First-principles data

orthorhombic Cs2Na2HfS4 in C222 by DFT-HSE06 → lattice constant a 6.676 Å, lattice constant b 14.19 Å, lattice constant c 6.648 Å, density 3.262 g/cm³, mean distance to the nearest neighbour 2.764 Å
Na6CdSn2 in C2/m, at 6 GPa by DFT-r2SCAN → lattice constant a 9.564 Å, lattice constant b 5.161 Å, lattice constant c 8.474 Å, density 3.878 g/cm³, mean distance to the nearest neighbour 2.894 Å, shortest distance from Na to its first shell of neighbours 2.968 Å
triclinic C14H12O8S4 in P-1, (001) in-plane biaxial strain of -2% by HSE06+D3 → lattice constant a 6.705 Å, lattice constant b 7.809 Å, lattice constant c 8.578 Å, density 1.703 g/cm³, mean distance to the nearest neighbour 1.247 Å, shortest distance from C to its first shell of neighbours 1.086 Å [experimental value: C14H12O8S4 (P-1): a = 6.867, b = 7.878, c = 8.434 Å (single crystal, 100 K, single-crystal X-ray diffraction, on the paper's own axes)]
orthorhombic BiMoN3 in Ama2, uniaxial strain ∥ [100]: +2% by DFT-HSE06 → lattice constant a 3.837 Å, lattice constant b 14.29 Å, lattice constant c 5.643 Å, density 7.447 g/cm³, mean distance to the nearest neighbour 1.935 Å, shortest distance from N to its first shell of neighbours 1.764 Å
monoclinic CoCr2Se4 in C2/m by DFT-PBEsol → lattice constant a 12.33 Å, lattice constant b 3.597 Å, lattice constant c 6.192 Å, density 6.606 g/cm³, mean distance to the nearest neighbour 2.438 Å, β of the conventional cell 118.8 °
monoclinic Sn2SiGe5C2 in Cm, (001) in-plane biaxial strain of +2% by DFT-r2SCAN → lattice constant a 12.76 Å, lattice constant b 3.849 Å, lattice constant c 9.450 Å, density 5.385 g/cm³, mean distance to the nearest neighbour 2.229 Å, shortest distance from Sn to its first shell of neighbours 2.269 Å
Fe4Al3 in I4/mmm by DFT-PBEsol → lattice constant a 2.942 Å, lattice constant c 19.67 Å, density 5.938 g/cm³, mean distance to the nearest neighbour 2.458 Å
Zr2AgNi3In2 in P-4m2, +3% uniaxial strain along [001] by DFT-r2SCAN → lattice constant a 4.433 Å, lattice constant c 6.705 Å, density 8.770 g/cm³, mean distance to the nearest neighbour 2.739 Å, shortest distance from Ni to its first shell of neighbours 2.698 Å, longest distance from Ni to its first shell of neighbours 3.353 Å
rhombohedral V2Ta3Nb2C7 in R3m, uniaxial strain ∥ [0001]: +0.8% by DFT-r2SCAN → lattice constant a 3.111 Å, lattice constant c 53.29 Å, density 10.20 g/cm³, mean distance to the nearest neighbour 2.183 Å, shortest distance from V to its first shell of neighbours 2.124 Å, longest distance from V to its first shell of neighbours 2.166 Å
Ru3Co2Si5 in R-3m by DFT-r2SCAN → lattice constant a 4.051 Å, lattice constant c 24.96 Å, density 7.882 g/cm³, mean distance to the nearest neighbour 2.467 Å
CaIrFeGe2 in I-4m2 by DFT-PBEsol → lattice constant a 4.062 Å, lattice constant c 10.26 Å, density 8.502 g/cm³, mean distance to the nearest neighbour 2.545 Å
Mn2FeGaN in P4/mmm by DFT-r2SCAN → lattice constant a 4.028 Å, lattice constant c 3.738 Å, density 6.831 g/cm³, mean distance to the nearest neighbour 2.103 Å